Task: estimate the BEEF-vdW, on RPBE's structures result for the CuNi$_{2}$Ti (001) surface (space group Pmmn, orthorhombic).
Answer: adsorption energy of OH by BEEF-vdW -0.76 eV, adsorption energy of Cl by BEEF-vdW -1.44 eV and adsorption energy of Cl less that of OH by BEEF-vdW -0.68 eV

Task: estimate the r2SCAN result for NdRbSe$_{2}$ (space group R-3m, rhombohedral).
Answer: electronic permittivity by r2SCAN 5.04

Task: estimate the r2SCAN result for the Rh$_{2}$CaP$_{2}$ (103) surface (space group I4/mmm, tetragonal).
Answer: work function 3.7 eV

Task: estimate the r2SCAN result for Sn$_{3}$Hf$_{12}$AuO$_{32}$ (space group P1, triclinic).
Answer: bulk modulus 187 GPa

Task: estimate the r2SCAN+rVV10 result for VIn$_{20}$Au$_{3}$Se$_{32}$ (space group Cm, monoclinic).
Answer: volume 28 Å³/atom

Task: estimate the r2SCAN result for pyrite platinum diphosphide.
Answer: formation energy -0.8 eV/atom

Q: What does r2SCAN give for the Pd$_{2}$ThGe$_{2}$ (103) surface (space group I4/mmm, tetragonal)?
A: The adsorption energy of H by r2SCAN is -0.05 eV, the adsorption energy of CO by r2SCAN is -0.989 eV and the adsorption energy of H less that of CO by r2SCAN is 0.94 eV.

Q: What does r2SCAN+rVV10 give for rock-salt lanthanum antimonide (space group Fm-3m, cubic)?
A: The bulk modulus is 57 GPa.
Experiment gives it a bulk modulus of 71.5 GPa.

Q: What does a hydrogen-like model (on r2SCAN+rVV10's band mass) give for interstitial magnesium (Mg$_{\mathrm{i}}$) in InZnAgSe$_{3}$ (space group Cm, monoclinic) (remark: a hydrogen-like estimate)?
A: The defect's donor level, below the conduction-band bottom is 0.01 eV and the defect's deepest level, from the nearer band edge is 0.06 eV.

Task: estimate the a search for surface states (r2SCAN) result for cadmium tin phosphide chalcopyrite (remark: may differ on a face or cut of like energy).
Answer: calculated semilocal surface band gap 0.80 eV

Task: estimate the r2SCAN result for Fe3CoB4 (space group Pm).
Answer: net magnetic moment 0.0 μB/atom

Q: What does r2SCAN give for Zr$_{5}$Ge$_{2}$Sb$_{2}$ (space group Cmce, orthorhombic)?
A: The volume is 21 Å³/atom.

Task: estimate the PBEsol result for Fe5Pd7 (space group P4/mmm).
Answer: volume 13 Å³/atom

Task: estimate the r2SCAN+U, scaled to measurement result for corundum-type Ta$_{2}$Mg$_{4}$O$_{9}$ (ion: Mn2+).
Answer: energy of Mn²⁺'s emission from r2SCAN+U 1.67 eV

Task: estimate the optB86b-vdW result for TiYSi (space group P4/nmm, tetragonal).
Answer: density 4.50 g/cm³ and states at Fermi level 1.03 per eV per atom

Q: What does r2SCAN's bands with HSE06's correction to the gap (without spin-orbit coupling) give for 6H-silicon carbide (temperature: 300, carriers: electrons, doping: 19)?
A: The calculated band gap of the bands used is 2.92 eV.

Task: estimate the evGW0 from r2SCAN result for SrLaAgS3 (space group C2/m).
Answer: least direct gap by evGW0 2.48 eV

Q: What does r2SCAN give for the CsKCl$_{2}$O$_{8}$ (110) surface (space group P2$_{1}$/m, monoclinic)?
A: The surface energy is 0.2 J/m2.

Q: What does r2SCAN give for Sc3BO6 (space group Pnma)?
A: The electronic permittivity by r2SCAN is 3.94.

Q: What does vdW-DF3-opt2 give for ScS$_{2}$H (space group Cmc2$_{1}$, orthorhombic)?
A: The formation energy is -1.3 eV/atom.

Task: estimate the r2SCAN+rVV10 result for Tl$_{2}$Eu$_{3}$ (space group P4/mbm, tetragonal).
Answer: formation energy -0.4 eV/atom

Q: What does PBEsol give for WNbTa (space group Fmm2, orthorhombic)?
A: The volume is 17 Å³/atom.

Q: What does r2SCAN give for the (102) surface of PbLaO (space group P4/nmm)?
A: The adsorption energy of H by r2SCAN is -0.18 eV.

Task: estimate the DD-RSH-CAM with spin-orbit coupling result for alumotantite (aluminum tantalate).
Answer: calculated excess of the least direct gap over the band gap by DD-RSH-CAM 0.03 eV

Q: What does r2SCAN give for the W$_{9}$C$_{4}$ (11-23) surface (space group R32, rhombohedral)?
A: The surface energy is 3.1 J/m2.

Task: estimate the r2SCAN result for the (001) surface of Zr3SiO8 (space group I-42m).
Answer: adsorption energy of H2O -1.30 eV

Task: estimate the r2SCAN+rVV10 result for the Ti$_{2}$ScN$_{2}$ (01-15) surface (space group R-3m, rhombohedral).
Answer: surface energy 1.9 J/m2

Q: What does r2SCAN give for the Ti$_{2}$ZrS (131) surface (space group Cmcm, orthorhombic)?
A: The surface energy is 1.9 J/m2.

Task: estimate the r2SCAN result for In$_{6}$CoY$_{2}$ (space group Cmmm, orthorhombic).
Answer: bulk modulus 56 GPa

Q: What does r2SCAN give for Ba$_{2}$GeP$_{2}$ (space group P2$_{1}$/c, monoclinic)?
A: The formation energy is -1.1 eV/atom.

Q: What does r2SCAN give for Co$_{3}$U$_{2}$Si (space group P6$_{3}$/mmc, hexagonal)?
A: The shear modulus is 85 GPa and the Young's modulus is 220 GPa.

Q: What does r2SCAN+D4 give for rhombohedral bismuth selenide (spin polarization neglected)?
A: The volume is 29 Å³/atom.
Experiment gives Bi2Se3 (R-3m) a volume of 28.38 Å³/atom (diffraction).